Sr₂In₃Bi₂ (C2/m, monoclinic), (110) facet, d_slab = 9.5 Å by DFT-LDA -> DOS near EF (about ±0.2 eV) 0.434 states/eV per atom
monoclinic ZnAs₂, Ni-on-Zn substitution (NiZn) (site 1 of 2), site fraction 1/8 by HSE (remark: doubtful: the moment doesn't fit the electron count, so bands are partly filled on this k-mesh) -> calculated width of the largest electronic gap close to EF 0.372 eV, calculated occupied-unoccupied gap 0.000 eV, total spin magnetic moment of the cell 0.750 μB, highest spin moment of any atom 0.731 μB [observed: undoped ZnAs2 (monoclinic, P21/c): band gap = 1.05 eV (exciton optical spectroscopy)]
Ba3ZrTi2O9 (Amm2), neutral Ba vacancy (site 2 of 2), 30-atom cell by DD-PBE0 -> calculated width of the largest electronic gap close to EF 3.110 eV, calculated occupied-unoccupied gap 0.000 eV, total spin magnetic moment of the cell 2 μB, highest spin moment of any atom 0.528 μB
Y₄ZnGa₃ (Pmm2, orthorhombic), Sn-on-Ga substitution (SnGa) (site 3 of 3), site fraction 1/12 by HSE12 -> DOS near EF (about ±0.4 eV) 0.538 states/eV per atom
TiMo₃ (Cmmm, orthorhombic) by r²SCAN -> volume per atom 15.7 Å^3/atom
YAl₂ (I4₁/amd, tetragonal) by PBEsol+SOC -> DOS near EF (about ±0.4 eV) 0.535 states/eV per atom
NbMo₃Se₄Te₄ (P3m1, trigonal) by rVV10 -> C33 54.32 GPa, C44 12.69 GPa, polycrystalline Poisson's ratio ν (Hill average) 0.256
TaNb₂Al₉ (C2/m, monoclinic), (100) facet, d_slab = 8.6 Å by GGA-PBEsol -> calculated band gap Eg 0.00 eV
corundum-type V2O3 (R-3c), (11-20) surface, 9.5 Å film by r²SCAN -> average nearest-neighbor distance 1.926 Å, film thickness t from the outermost nuclear positions 9.047 Å, closest atom–atom distance 1.801 Å
RhPdZnGa (F-43m, cubic) by PET-MAD-S 1.6 (machine-learned potential) -> enthalpy of formation -0.67 eV per atom
CeC₃O₆H₃ (R3m, rhombohedral), neutral vacancy on the O sublattice (VO) (3-fold site), 26-atom simulation cell, with respect to the elemental phases by HSE (remark: doubtful: it includes the strain energy of another functional's geometry) -> defect formation enthalpy ΔHf 5.42 eV
NbRh₃ (Pm-3m, cubic) by v2-sregTM -> DOS near EF (about ±0.4 eV) 0.607 states/eV per atom
Ti₂IrGe₂ (P4/mnc, tetragonal), (101) facet, d_slab = 9.6 Å by r2SCAN+SOC (remark: doubtful: it includes the strain energy of another functional's geometry) -> surface formation energy 1.31 J m-2
Ir2CoZn, (110) film, about 8 Å thick, with Ru for the outermost Co by DFT-LDA -> magnetization M 0.13 μB per atom
Mg₂Ga (P-62m, hexagonal), Ca-on-Mg substitution (CaMg) (13-fold site), site fraction 1/18 by TM (remark: doubtful: it includes the strain energy of another functional's geometry) -> ΔE_sub -0.51 eV
MnIrPt₂ (P4/mmm, tetragonal), neutral antisite Mn on the Pt sublattice (MnPt), 32-atom supercell by HSE -> DOS near EF (about ±0.4 eV) 0.534 states/eV per atom, spin polarization P close to the Fermi level 6.33 %, total spin magnetic moment of the cell 2.918 μB, highest spin moment of any atom 4.308 μB
Ruddlesden-Popper Ba₂SnO₄, Na-on-Ba substitution (NaBa), site fraction 1/10 by r²SCAN -> unit-cell edge length a 4.155 Å, cell parameter along the c axis 13.25 Å, average nearest-neighbor distance at the 9-coordinate dopant site 2.874 Å, volumetric strain based on volume per atom -0.671 %
Ag₂SiSeTe₂ (Cmc2₁, orthorhombic), (010) facet, d_slab = 3.7 Å by HSE -> surface formation energy 0.15 J m-2
Cs₂PaF₇ (C2/c, monoclinic), (001) facet, d_slab = 7.0 Å by PET-MAD-S 1.6 (machine-learned potential) -> surface formation energy 0.21 J m-2
Mg₂Rh₃Si (Cmmm, orthorhombic), (010) facet, d_slab = 12.7 Å by GGA-PBEsol -> surface formation energy 2.01 J m-2
ScAsS₃ (P2₁/m, monoclinic) by r2SCAN+D3(BJ) -> average electron effective mass 0.58 m_e
BaMg2AgGa (I4mm), (100) surface, 9.3 Å film by GGA-PBEsol -> E_vac − EF 3.17 eV
TaMnCo₂ (Fm-3m, cubic), (110) facet, d_slab = 4.2 Å by GGA-PBEsol -> surface formation energy 2.53 J m-2
In₄Al₂B₂SbAs₇ (Cm, monoclinic) by MACE-MPA-0 (machine-learned potential) -> G_VRH 24.55 GPa, Young's modulus (Voigt–Reuss–Hill average) 65.34 GPa, maximum zone-centre phonon frequency ω_max of the modelled cell 423.9 cm-1, enthalpy of mixing ΔH_mix from the Amm2 end members In₂AlBAs₄ and In₂AlBSb₄ 11.60 meV per atom, polycrystalline Poisson's ratio ν (Hill average) 0.331, empirical-model Hv 3.707 GPa